{"formula": "zinc germanium diarsenide (ZnGeAs2)", "sg": "#55", "xc": "r2SCAN+rVV10", "volume per atom [A^3/atom]": 22.8, "experimental value": "ZnGeAs2 (I-42d): volume = 22.40 Å³/atom (diffraction)"}
{"formula": "LiInSi", "sg": "F-43m", "xc": "G0W0@r2SCAN (with r2SCAN's spin-orbit coupling added)", "computed direct QP gap (G₀W₀+SOC) [eV]": 1.24, "computed minimum direct gap minus fundamental gap from G0W0 with spin-orbit coupling [eV]": 0.67}
{"formula": "Ni3 O6 Si1", "sg": "#146", "xc": "r2SCAN+U", "noncollinear (NCL) energy gain ΔE vs. the lowest collinear (CL) state [meV per magnetic atom]": 0.0, "stabilisation energy of non-collinear magnetic order at fixed crystal structure [meV per magnetic atom]": 0.0, "stabilisation energy of non-coplanar magnetic order with respect to the lowest-energy planar or collinear order [meV per magnetic atom]": 0.0, "energy gain ΔE of the lowest spin order identified, collinear or noncollinear, vs. the candidate's own order [meV per magnetic atom]": 0.0, "resultant moment per magnetic site with spin orientations relaxed [μB]": 2.00, "magnetisation with non-collinear order allowed [T]": 0.52}
{"formula": "ZnSiF6", "sg": "R-3", "case": "temperature: 300", "xc": "Boltzmann equation in PET-MAD, on a structure that the potential relaxed and DFT didn't", "κ_C/(κ_P + κ_C) at 300 K (phonon BTE, ML potential) [%]": 6.00, "fractional four-phonon scattering rate Γ_4/Γ_tot of heat-carrying phonons at 300 K from the Boltzmann transport equation (BTE) using an ML interatomic potential [%]": 13.0, "phonon mean free path at which the normalized cumulative κ_L reaches 0.5 (BTE with an MLFF, T = 300 K) [nm]": 20.5, "lattice thermal conductivity along the a axis at 300 K from the Boltzmann transport equation with a machine learning interatomic potential [W m-1 K-1]": 4.06, "lattice thermal conductivity along the b axis at 300 K from the Boltzmann transport equation with a machine-learning potential [W m-1 K-1]": 4.06, "c-axis lattice thermal conductivity at 300 K from the Boltzmann transport equation with a machine-learned potential [W m-1 K-1]": 5.39}